| Crystal | Space group | Case | Theory | Remark | Result | observed |
|---|---|---|---|---|---|---|
| orthorhombic Ba-Zn-Cd-Sn compound Ba4ZnCd3Sn4 | Imm2, orthorhombic | - | SOGGA | doubtful: it includes the strain energy of another functional's geometry | formation energy referenced to the P63/mmc phases of BaZnSn and BaCdSn 5.754 meV/atom | - |
| tetragonal Mg4ZnS4Te | I-4, tetragonal | - | r²SCAN | without LO-TO splitting | highest phonon wavenumber at q = 0 (without LO–TO splitting) 342 cm⁻¹ | - |
| orthorhombic Re-Co-Sn compound Re2CoSn3 | Cmmm, orthorhombic | constrained to the Mn2CoSn3 lattice | WC | doubtful: the result may owe much to the strain of another method's geometry | magnetic moment per atom 0.17 Bohr magnetons per atom | - |
| tetragonal cesium rubidium telluride (CsRbTe) | P4/nmm, tetragonal | ε_biax = +3% in the (001) plane | r²SCAN | - | volume per atom 57.8 Å³ per atom | - |
| monoclinic barium copper nickel oxide (Ba2CuNiO4) | C2/m, monoclinic | (001) in-plane biaxial strain of -3%, no out-of-plane cell relaxation | HSE | - | softest optical mode frequency at q = 0 (negative if unstable) 34.18 cm⁻¹ | - |
| SrAg2SiS3Se | P1 | - | r²SCAN | without LO-TO splitting | highest phonon wavenumber at q = 0 (without LO–TO splitting) 512 cm⁻¹ | - |
| MgAu2SiTe4 | I-42m | - | GGA-PBEsol | - | polycrystalline shear modulus in the Voigt-Reuss-Hill approximation 14.64 GPa; Hill Young's modulus E_H 40.15 GPa; c11 64.89 GPa; c12 49.84 GPa; c13 44.85 GPa; c33 59.97 GPa | - |
| trigonal Zn2Al2S2Se3 | P-3m1, trigonal | - | DFT-LDA | without LO-TO splitting | highest phonon wavenumber at q = 0 (without LO–TO splitting) 559 cm⁻¹ | - |
| cubic Ta-Mn-Fe-Sn compound TaMnFeSn | F-43m, cubic | - | optPBE-vdW | doubtful: the gap is so narrow that the bands may be inverted | effective mass of electrons 1.96 m₀ | - |
| orthorhombic gallium selenide (GaSe) | Pnnm, orthorhombic | - | r²SCAN | - | calculated bandgap energy 1.51 eV | GaSe (phase not stated): band gap 2.02 eV (298 K) |
| monoclinic La2C2N4IBr | Pm, monoclinic | - | r²SCAN | doubtful | reciprocal of the direction-averaged inverse hole effective mass 0.801 m₀ | - |
| trigonal hafnium zirconium titanium selenide (HfZrTiSe6) | P312, trigonal | at 1.5 GPa | r2SCAN+D3(BJ) | - | volume per atom 23.3 Å³ per atom | - |
| CaBi2O6 | P-31m | - | r²SCAN | - | reciprocal of the direction-averaged inverse hole effective mass 3.598 m₀; polycrystalline shear modulus in the Voigt-Reuss-Hill approximation 43.52 GPa; Hill Young's modulus E_H 112.6 GPa; c11 199.3 GPa; c12 103.2 GPa | - |
| monoclinic WVSiGe3 | Cm, monoclinic | - | LAK | doubtful: it includes the strain energy of another functional's geometry | ΔE_f 0.03 eV atom⁻¹ | - |
| orthorhombic yttrium scandium gallium nitride (Y2ScGaN4) | Pmmm, orthorhombic | - | GGA-PBEsol | - | reciprocal of the direction-averaged inverse hole effective mass 0.314 m₀; polycrystalline shear modulus in the Voigt-Reuss-Hill approximation 109.4 GPa; Hill Young's modulus E_H 272.6 GPa; isotropic Poisson ratio (VRH) 0.245; polycrystalline P-wave velocity 7.516 km/s | - |
| rhombohedral silver iridium sulfide (AgIrS2) | R3m, rhombohedral | - | WC | - | calculated direct gap E_g,dir 0.304 eV | - |
| rhombohedral sodium iron sulfide (NaFeS3) | R-3, rhombohedral | - | r²SCAN | - | lattice parameter along the a axis 5.957 Å; c 18.65 Å; density ρ 3.043 g/cm^3; mean nearest-neighbor separation 2.341 Å; minimum distance from Na to its nearest neighbors 2.872 Å; longest center-to-vertex distance in the Na coordination polyhedron 3.371 Å | - |
| tetragonal Ti-Ru-Pd compound Ti4RuPd | P4/mmm, tetragonal | - | HSE | doubtful: the average over energy may be far from the value at the Fermi level itself, and can even change the other way | average DOS within approximately ±0.2 eV of the Fermi level 0.509 states/eV per atom | - |
| monoclinic In3GaP2Sb2 | Cm, monoclinic | - | rev-vdW-DF2 | doubtful: it includes the strain energy of another functional's geometry | ΔE_f -0.10 eV atom⁻¹ | - |
| orthorhombic magnesium mercury oxide (Mg3HgO4) | Imm2, orthorhombic | - | AM05 | - | effective mass of electrons 0.25 m₀ | - |
| tetragonal AgIn3Sb2Te2 | P-4m2, tetragonal | ε_biax = +3% in the (001) plane | r²SCAN | - | strain energy 8.992 meV/atom; avg. in-plane stress (+ = tension) 1.327 GPa | - |
| tetragonal silver copper titanium telluride (Ag2Cu2TiTe4) | I-42m, tetragonal | ε_biax = -1.5% in the (001) plane | r2SCAN+rVV10 | - | volume per atom 25.7 Å³ per atom | - |
| cubic Li-Tl compound Li3Tl | Fm-3m, cubic | at 4.5 GPa | PET-OMAD-S (machine-learned potential) | - | volume per atom 15.6 Å³ per atom | Li3Tl (Fm-3m) at ambient pressure: volume 18.55 Å³/atom (diffraction) |
| orthorhombic magnesium cadmium telluride (Mg2CdTe3) | Cmc21, orthorhombic | - | r²SCAN | without LO-TO splitting | highest phonon wavenumber at q = 0 (without LO–TO splitting) 257 cm⁻¹ | - |
| rhombohedral AlGeTe2 | R-3m, rhombohedral | constrained to the InGeTe2 lattice | r²SCAN | - | average DOS within approximately ±0.2 eV of the Fermi level 0.379 states/eV per atom; mean Fermi speed 7.519 10⁵ m/s | - |
| hexagonal hafnium nickel arsenide (HfNiAs) | P63/mmc, hexagonal | - | PET-OMat-S (machine-learned potential) | - | c44 81.12 GPa; isotropic Poisson ratio (VRH) 0.306; polycrystalline P-wave velocity 4.834 km/s; v_t (polycrystal) 2.554 km/s; Debye temperature (elastic) 338.4 K | - |
| hexagonal SrHOBr | P63mc, hexagonal | - | DFT-LDA | - | volume per atom 18.5 Å³ per atom | - |
| orthorhombic LaLuIr4B4N2 | Cmmm, orthorhombic | - | r²SCAN | - | density ρ 12.84 g/cm^3; mean nearest-neighbor separation 1.916 Å; lattice parameter along the a axis 5.443 Å; lattice constant b 10.07 Å; c 5.446 Å; average distance between La and its 4 nearest neighbours 2.722 Å | - |
| orthorhombic magnesium zinc oxide (MgZn2O3) | Imm2, orthorhombic | - | r²SCAN | - | relative total energy (P-3m1 phase taken as zero) -21.46 meV/atom | - |
| VMo2TaS8 | Pmm2 | +4.5% shear strain between [010] and [100] | DFT-LDA | - | average DOS within approximately ±0.4 eV of the Fermi level 0.533 states/eV per atom; strain energy 1.422 meV/atom; τ 0.534 GPa | - |
| tetragonal titanium vanadium germanide (TiVGe) | I4/mmm, tetragonal | - | OFR2 | - | calculated bandgap energy 0.00 eV | - |
| trigonal manganese nickel palladium selenide (MnNiPdSe6) | P312, trigonal | - | HSE | not the ground state; doubtful: it includes the strain energy of another functional's geometry | ΔE_f -0.36 eV atom⁻¹ | - |